PBE+U predicts that VCuLa4O8 (Cmmm, no. 65) has an a-axis length of 5.543 Å, a b lattice parameter of 12.72 Å and a unit cell dimension c of 5.608 Å.
PBE predicts that NbSnO3 (Pm-3m, no. 221) has an average DOS within approximately ±0.2 eV of the Fermi level of 0.407 states/eV per atom.
MACE-MPA-0 (machine-learned potential) predicts that CuNi4Co3 (P3m1, no. 156) (remark: without LO-TO splitting) has a maximum zone-center phonon frequency (no LO-TO splitting) of 274 cm⁻¹.
PBE predicts that MoTiZr2Si8 (P2, no. 3) (+1% uniaxial strain along [100]) has an average DOS within approximately ±0.4 eV of the Fermi level of 0.337 states/eV per atom, an energy difference ΔE with respect to the unstrained lattice of 0.967 meV/atom and a uniaxial stress (+ tensile, − compressive) of 2.106 GPa.
PBEsol gives GeSi3C3Sn (Cm, no. 8) (+3% uniaxial strain along [100]) a maximum distance from Si to its first-shell neighbors of 2.026 Å and a mean ε_trans of -0.626 %.
In experiments on unstrained CuMnSb (F-43m), the ordered moment is 3.4 μB (for Mn, 10 K, time-of-flight neutron powder diffraction refinement). revTPSS gives CuMnSb (I-4m2) (-4.5% uniaxial strain along [100]) an average DOS within approximately ±0.4 eV of the Fermi level of 0.363 states/eV per atom and a highest spin magnetic moment among all atomic sites of 3.875 Bohr magnetons.
PBEsol gives Pd2VZrSi4 (P4/mmm, no. 123) an atomic volume of 14.2 Å³ per atom.
PBEsol predicts that NiPtGeSi (Pmn21, no. 31) (+2.25% biaxial strain in the (100) plane) has a maximum distance from Ni to its first-shell neighbors of 2.988 Å and a strain component in the direction normal to (100) of -2.833 %.